Computed values

Q: What does PBE0@PBE give for a free-standing 2D crystal of Mo2TeS3 in No. 8 (2L) (remark: doubtful)?
A: The conduction band minimum below the vacuum level is 2.94 eV.

Q: What does DFT-PBEsol give for cubic antiperovskite MgCNi3 (remark: doubtful)?
A: The D(E) averaged from about 0.4 eV below to about 0.4 eV above E_F is 0.669 states/eV per atom.

Task: estimate the SevenNet-0 (machine-learned potential) result for MnP (manganese phosphide) in No. 62.
Answer: ΔH_f -0.63 eV per atom
In experiments on it, the formation enthalpy is -103.9 kJ/mol (powder).

Q: What does PET-OMat-S (machine-learned potential) give for neutral hydrogen at an interstitial site (H(i)) in In6P5As in No. 21 (24-atom host supercell, chemical potentials taken from the elemental phases)?
A: The E_f is 0.88 eV.

Task: estimate the DFT-r2SCAN result for a neutral silver vacancy defect (VAg) in AgReO4 (silver rhenium oxide) in No. 88 (48-atom host supercell, chemical potentials taken from the elemental phases).
Answer: E_f 1.87 eV

Task: estimate the DFT-PBE result for a sheet of HfS2.
Answer: a 3.643 Å, mean NN distance 2.552 Å, thickness d from the bottommost to the topmost atom 2.890 Å and mean bond length at the S site for 3-fold coordination 2.552 Å

Task: estimate the PET-OMat-S+D3(BJ) (machine-learned potential) result for BiSbSeS2 in No. 160.
Answer: elastic modulus C44 19.58 GPa, highest phonon frequency at q = 0 for the cell used in the calculation 256.9 cm^-1 and E_mix (ref. BiSbS3 and BiSbSe3, both R3m) -9.888 meV atom⁻¹

Q: What does DFT-HSE06 give for the (11-20) surface of Al2PAs in No. 160 (thickness t = 9.9 Å)?
A: The calculated band gap is 1.49 eV.